DFT results

[PBEsol] trigonal In₆Al₂P₇As (space group P3m1, No. 156): electron effective mass = 0.08 m_e
[LDA] trigonal In₂AlB₃N₆ (space group P3m1, No. 156): computed electronic band gap = 0.00 eV
[rSCAN] orthorhombic ZrHf₇Si₈ (space group Pmmm, No. 47), 4 GPa: density of states within about 0.4 eV of the Fermi energy = 0.454 states/eV per atom
[PBE+U] Na2Fe2Nb4O13 (space group C2/m): E_f = -2.64 eV atom⁻¹
[PBE] tetragonal Ba₃Mn₄Si₁₆ (space group I4/mmm, No. 139): E_f = -0.07 eV atom⁻¹
[LDA] trigonal ZrSn₄S₈Se₂ (space group P3m1, No. 156), under biaxial strain of +1.5% in the (0001) plane: computed minimum vertical band gap = 1.024 eV
[HSE06] zinc-blende gallium arsenide (space group F4̄3m, No. 216): computed electronic band gap = 1.02 eV [experiment: band gap = 1.42 eV (zincblende, 300 K, spectroscopic ellipsometry)]
[r²SCAN] trigonal CaGa₂H₂ (space group P3̄m1, No. 164): computed electronic band gap = 0.00 eV
[PET-MAD-S 1.6 (machine-learned potential)] tetragonal KBr₂Cl (space group P4/mmm, No. 123): lowest optical phonon frequency at Γ (imaginary shown as negative) = -28.92 cm^-1
[PBE] NbMoAs4 (space group Cm), +1.2% uniaxial strain along [010]: density of states within about 0.2 eV of the Fermi energy = 0.499 states/eV per atom, E(ε) − E(0) = 1.190 meV atom⁻¹, uniaxial stress (+ tensile, − compressive) = 1.736 GPa
[revTPSS] rhombohedral CdZnTe₂ (space group R3m, No. 160), under biaxial strain of -3.6% in the (0001) plane: computed minimum vertical band gap = 0.771 eV
[PBEsol] LiCu4BiO4 (space group C2), -1.5% biaxial strain in the (001) plane, other dimensions held: electron effective mass = 0.96 m_e